{"formula": "VFeCoRh", "sg": "Pmmm, orthorhombic", "xc": "SevenNet-l3i5 (machine-learned potential)", "volume [A^3/atom]": 12.2}
{"formula": "La₃Pd₄Cu₄", "sg": "Immm, orthorhombic", "case": "+1% uniaxial strain along [100]", "xc": "SevenNet-0 (machine-learned potential)", "volume [A^3/atom]": 19.8}
{"formula": "In3Ag2Co2Sb3", "sg": "P3m1", "xc": "OFR2", "volume [A^3/atom]": 20.8}
{"formula": "PdCu15", "sg": "P-6m2", "xc": "HSE12s", "volume [A^3/atom]": 12.4}
{"formula": "Ca₃La₃As₂PS₃", "sg": "Cm, monoclinic", "xc": "r2SCAN+D3(BJ)", "volume [A^3/atom]": 26.1}
{"formula": "Ag₂FeCuP₂O₈", "sg": "P4̄, tetragonal", "case": "-1.5% uniaxial strain along [001]", "xc": "DFT (PBEsol)", "volume [A^3/atom]": 13.0}
{"formula": "K4Ta3NbO12", "sg": "Im-3m", "case": "-1% biaxial strain in the (111) plane", "xc": "DFT (r2SCAN)", "volume [A^3/atom]": 12.6}
{"formula": "LaLi3Al2", "sg": "P6/mmm", "case": "+1% uniaxial strain along [11-20]", "xc": "MACE-MPA-0 (machine-learned potential)", "volume [A^3/atom]": 20.7}
{"formula": "V₅AlC₂", "sg": "Immm, orthorhombic", "xc": "DFT (r2SCAN)", "volume [A^3/atom]": 11.4}
{"formula": "Rh7Co", "sg": "Fm-3m", "xc": "HISS", "remark": "not the ground state", "volume [A^3/atom]": 13.4}
{"formula": "HfFeIr2Co2Ga2", "sg": "P-4m2", "xc": "DFT (PBEsol)", "volume [A^3/atom]": 13.3}
{"formula": "Mo8Co", "sg": "I4/mmm", "xc": "DFT (PBEsol)", "volume [A^3/atom]": 14.9}
{"formula": "Ta₃W₄", "sg": "R3m, rhombohedral", "xc": "SevenNet-0 (machine-learned potential)", "volume [A^3/atom]": 16.9}
{"formula": "Cs₂TlCl₅", "sg": "I4mm, tetragonal", "case": "+1.5% uniaxial strain along [110]", "xc": "LAK", "volume [A^3/atom]": 36.4, "experiment": "unstrained Cs2TlCl5 (Pnma): volume 32.49 Å³/atom (diffraction)"}
{"formula": "Ir₃Si", "sg": "I4/mcm, tetragonal", "case": "+3% biaxial strain in the (001) plane", "xc": "PET-OMAD-S (machine-learned potential)", "volume [A^3/atom]": 14.0}
{"formula": "Mn₄OsGe", "sg": "Cmmm, orthorhombic", "xc": "DFT (PBEsol)", "remark": "doubtful", "volume [A^3/atom]": 11.9}
{"formula": "K₂HgSnS₄", "sg": "C2, monoclinic", "xc": "hybrid DFT (HSE06)", "remark": "doubtful: it relaxed to a cell whose proportions differ from the given one's by over 8%", "volume [A^3/atom]": 29.2}
{"formula": "ScHf₅N₄", "sg": "C2/m, monoclinic", "xc": "DFT (r2SCAN)", "volume [A^3/atom]": 13.8}
{"formula": "FeTi₂S₄", "sg": "Fd3̄m, cubic", "xc": "DFT (PBEsol)", "volume [A^3/atom]": 17.1}
{"formula": "BaCu₂SiSe₄", "sg": "I222, orthorhombic", "case": "+1.6% uniaxial strain along [100]", "xc": "SevenNet-0 (machine-learned potential)", "volume [A^3/atom]": 25.5}
{"formula": "carbon ditelluride", "sg": "P4₂/mnm, tetragonal", "case": "at 0.5 GPa", "xc": "r2SCAN+D3(BJ)-ATM", "volume [A^3/atom]": 34.7}
{"formula": "Ru5RhAl6", "sg": "Cmmm", "xc": "DFT (PBEsol)", "volume [A^3/atom]": 13.2}
{"formula": "cubic lead scandium niobate", "sg": "Fm3̄m, cubic", "xc": "hybrid DFT (HSE06)", "volume [A^3/atom]": 13.4}
{"formula": "NbMnAl", "sg": "P6₃/mmc, hexagonal", "case": "spins alternating (0001) planes", "xc": "HISS", "remark": "doubtful", "volume [A^3/atom]": 17.0}
{"formula": "FeCo3Ni", "sg": "P21/m", "xc": "EAM (force field)", "volume [A^3/atom]": 11.2}
{"formula": "Ag₄CuCl₅", "sg": "R3m, rhombohedral", "xc": "DFT (PBEsol)", "volume [A^3/atom]": 23.5}
{"formula": "PbCdS2", "sg": "P3m1", "case": "at 0.5 GPa", "xc": "DFT (r2SCAN)", "volume [A^3/atom]": 29.6}
{"formula": "Ti3CoPt2Si3", "sg": "P3m1", "xc": "PET-OMAD-S (machine-learned potential)", "volume [A^3/atom]": 16.0}
{"formula": "PuIr3B2", "sg": "P6/mmm", "xc": "DFT (r2SCAN)", "volume [A^3/atom]": 13.5}
{"formula": "Sr₂Zn₂As₃", "sg": "C2/m, monoclinic", "case": "-1.2% biaxial strain in the (001) plane", "xc": "DFT (PBEsol)", "volume [A^3/atom]": 23.0, "experiment": "unstrained Sr2Zn2As3 (C2/m): volume 23.86 Å³/atom (173 K, diffraction)"}
{"formula": "LaCoPb6", "sg": "P4/mmm", "xc": "r2SCAN+rVV10", "volume [A^3/atom]": 28.9}
{"formula": "powellite (calcium molybdate)", "xc": "DFT (PBEsol)", "volume [A^3/atom]": 12.7, "experiment": "volume 12.99 Å³/atom (298 K, diffraction)"}